Zr₂VB₄ [Immm], (001) in-plane biaxial strain of -2.4% | r²SCAN | cell volume per atom: 10.8 A^3/atom
ScZnAsO [R3̄m] | r2SCAN+D3(BJ) | cell volume per atom: 15.3 A^3/atom
Rb₂CdF₂Cl₂ [I4/mmm], pressurized to 6 GPa | AM05 | cell volume per atom: 20.8 A^3/atom
Zr₂Sn [I4/mcm] | TM | cell volume per atom: 22.5 A^3/atom
InAu₂Sb [R3̄m], uniaxial strain ∥ [11̄00]: +2.4% | HSEsol | cell volume per atom: 22.1 A^3/atom
Y₂In [P6₃/mmc], uniaxial strain ∥ [11̄00]: +1.2% | r2SCAN+SOC | cell volume per atom: 28.5 A^3/atom [expt.: unstrained Y2In (P63/mmc): volume = 28.26 Å³/atom (diffraction)]
Pt₃IrSi₂ [Cm] | PBEsol (remark: doubtful: it relaxed to a cell whose proportions differ from the given one's by over 8%) | cell volume per atom: 15.0 A^3/atom
VWRhNi [Pmmm] | LDA | cell volume per atom: 12.7 A^3/atom
Ta₂ZrMoP₄ [P3m1] | r²SCAN | cell volume per atom: 16.1 A^3/atom
CuHg₂InTe₄ [Cm] | HISS | cell volume per atom: 32.3 A^3/atom
Sc₄AsSe₃ [Cmmm], (001) in-plane biaxial strain of +3% | vdW-DF2 | cell volume per atom: 23.1 A^3/atom
SrCuSeF [P4/nmm], uniaxial strain ∥ [110]: +1% | HSE06 | cell volume per atom: 18.5 A^3/atom [expt.: unstrained SrCuSeF (P4/nmm): volume = 18.25 Å³/atom (diffraction)]
AlNbO₄ [Pnc2], uniaxial strain ∥ [100]: +1.6% | LDA | cell volume per atom: 9.9 A^3/atom
ordered Ga₀.₇₅Al₀.₂₅P₀.₂₅As₀.₇₅ [Pmm2], (001) in-plane biaxial strain of +1.5% | r²SCAN | cell volume per atom: 22.5 A^3/atom
Ba₂SrMn₂O₈ [R3̄m] | HSE06 | cell volume per atom: 15.1 A^3/atom
Zr2Hf3Ir [R-3m] | HSEsol | cell volume per atom: 20.8 A^3/atom